Bi2SSeTe, sheet, under an in-plane biaxial strain of -1.5%
functional: PET-OMat-S (machine-learned potential)
lowest optical phonon at the zone centre (negative if imaginary): 40.46 cm⁻¹

orthorhombic CoNiSi2 (space group Pmm2, orthorhombic)
functional: PBE
density of states within about 0.2 eV of the Fermi level: 0.371 states/eV per atom
mean Fermi velocity: 3.902 10⁵ m/s
spin polarisation near the Fermi level: -25.51 %
largest spin moment on one atom: 0.329 μB

cubic perovskite caesium germanium bromide
functional: LDA
Poisson's ratio (Hill average): 0.266
longitudinal speed of sound in a polycrystal: 3.364 km/s
transverse speed of sound in a polycrystal: 1.900 km/s
elastic Debye temperature: 199.3 K

ZnCu2 (space group I4/mmm), +2% biaxial strain in the (001) plane
functional: PBE
lattice constant a: 2.997 Å
lattice constant c: 8.504 Å
density: 8.370 g/cm³
mean distance to the nearest neighbour: 2.542 Å
shortest distance from Zn to its first shell of neighbours: 2.557 Å
longest distance from Zn to its first shell of neighbours: 2.557 Å

tetragonal La2S2Te (space group I4/mmm, tetragonal), external pressure of 2 GPa
functional: PBE+D3
calculated smallest direct gap: 1.090 eV

rhombohedral Li4CaCdSn2 (space group R-3m, rhombohedral)
functional: SevenNet-0 (machine-learned potential)
volume: 20.5 Å³/atom

orthorhombic Ag2PdO2 (space group Immm, orthorhombic), shear strain of +1.5% between the [010] and [001] directions
functional: LAK
calculated band gap: 0.27 eV

hexagonal CuFe (space group P-6m2, hexagonal), lattice fixed to that of NiFe
functional: SCAN
density of states within about 0.2 eV of the Fermi level: 0.595 states/eV per atom
mean Fermi velocity: 4.502 10⁵ m/s
spin polarisation near the Fermi level: -48.45 %
largest spin moment on one atom: 2.698 μB
experimental value: unstrained Fe0.5Cu0.5 (alloy, Fm-3m): ordered moment 2.35 μB (for Fe, low-temperature saturation magnetization)

hexagonal LiCu3In2 (space group P6_3/mmc, hexagonal)
functional: MACE-MPA-0 (machine-learned potential)
shear modulus (Hill average): 8.07 GPa
Young's modulus (Hill average): 23.06 GPa
energy relative to the P-3m1 order: -5.600 meV/atom

hexagonal NbMoCu6 (space group P-6m2, hexagonal), external pressure of 8 GPa
functional: r²SCAN
lattice constant a: 5.305 Å
lattice constant c: 4.090 Å
density: 9.497 g/cm³
mean distance to the nearest neighbour: 2.538 Å
shortest distance from Nb to its first shell of neighbours: 2.602 Å
longest distance from Nb to its first shell of neighbours: 2.653 Å

PbO, sheet
functional: PBE
ionization potential: 4.50 eV

corundum V2O3 (space group R-3c)
functional: PBEsol
lattice constant a: 4.781 Å
lattice constant c: 14.24 Å
density: 5.296 g/cm³
mean distance to the nearest neighbour: 1.949 Å
experimental value: a = 4.952, c = 14.005 Å (corundum, 298 K), density 4.843 g/cm³ (295.2 K)

tetragonal ordered Hf0.25Zr0.75O2 (space group P-4m2, tetragonal)
functional: revPBE
calculated band gap: 3.97 eV

trigonal Cr2AsBr (space group P3m1, trigonal), external pressure of 4 GPa
functional: rVV10
magnetic moment: 0.29 μB/atom

CeRuPO (space group P4/nmm)
functional: LDA
largest spin moment on one atom: 0.422 μB

beta-iron tetraphosphide, (001)-plane biaxial strain: -1.5%
functional: PBEsol
hole mass (harmonic mean over directions): 0.818 m_e
energy relative to the unstrained cell: 8.778 meV/atom
mean in-plane stress, positive in tension: -6.733 GPa

InGaSeTe, sheet, under an in-plane biaxial strain of +2.4%
functional: SCAN
hole mass (harmonic mean over directions): 0.217 m_e

monoclinic ordered Ge0.5Si0.5O2 (space group P2_1/c, monoclinic), +2% uniaxial strain parallel to [001]
functional: PBEsol
hole mass (harmonic mean over directions): 1.319 m_e
energy relative to the unstrained cell: 3.012 meV/atom
uniaxial stress, positive in tension: 5.508 GPa

orthorhombic Ti3Ni3Ga2B (space group Amm2, orthorhombic)
functional: PET-OMat-S (machine-learned potential)
volume: 13.1 Å³/atom

orthorhombic TiIrO4 (space group Cmmm, orthorhombic), +2% uniaxial strain parallel to [001]
functional: WC
calculated band gap: 0.00 eV

monoclinic SrSnS2 (space group P2_1/c, monoclinic), lattice fixed to that of BaSnS2
functional: PBEsol
highest zone-centre vibration of the computed cell: 262.8 cm⁻¹

beta-PbO2 (space group P42/mnm)
functional: LDA (VWN)
calculated band gap: 0.00 eV
experimental value: optical gap 1.7 eV (β)

orthorhombic GaAlBP3 (space group C222_1, orthorhombic)
functional: PBEsol
electron effective mass: 0.34 m_e

rhombohedral HfTa2WC4 (space group R3m, rhombohedral), biaxially strained by -3% in the (0001) plane, cell otherwise fixed
functional: MACE-MPA-0 (machine-learned potential)
energy relative to the unstrained cell: 57.36 meV/atom
mean in-plane stress, positive in tension: -29.41 GPa

trigonal Hf3Ta3C4 (space group P3m1, trigonal)
functional: PBEsol
formation energy: -0.59 eV/atom

AuSbTeSe (space group R3m)
functional: PET-OMAD-S (machine-learned potential)
elastic constant C44: 29.17 GPa
Poisson's ratio (Hill average): 0.367
longitudinal speed of sound in a polycrystal: 3.445 km/s
transverse speed of sound in a polycrystal: 1.579 km/s
elastic Debye temperature: 183.1 K

hexagonal Ti4AlN3 (space group P6_3/mmc, hexagonal), (0001)-plane biaxial strain: -2%
functional: GFN1-xTB (tight binding)
volume: 10.0 Å³/atom
experimental value: unstrained Ti4AlN3 (P63/mmc): volume 11.33 Å³/atom (diffraction)

ordered Ge0.25Sn0.75O, sheet
functional: vdW-DF-cx
remark: doubtful
ionization potential: 5.00 eV

orthorhombic CoNi2Si6 (space group Immm, orthorhombic)
functional: LDA
volume: 12.5 Å³/atom

monoclinic PbGe3Si2N8 (space group Pm, monoclinic), -1.2% uniaxial strain parallel to [010]
functional: PBE
longest distance from Pb to its first shell of neighbours: 2.173 Å
mean transverse strain: 0.213 %

orthorhombic bismuth tungsten oxide (space group Cmce, orthorhombic)
functional: r²SCAN
remark: doubtful
hole mass (harmonic mean over directions): 1.912 m_e

tetragonal CdHgBr2I2 (space group P-4m2, tetragonal), (001)-plane biaxial strain: +1.5%
functional: HSE06@PBE
calculated smallest direct gap: 2.115 eV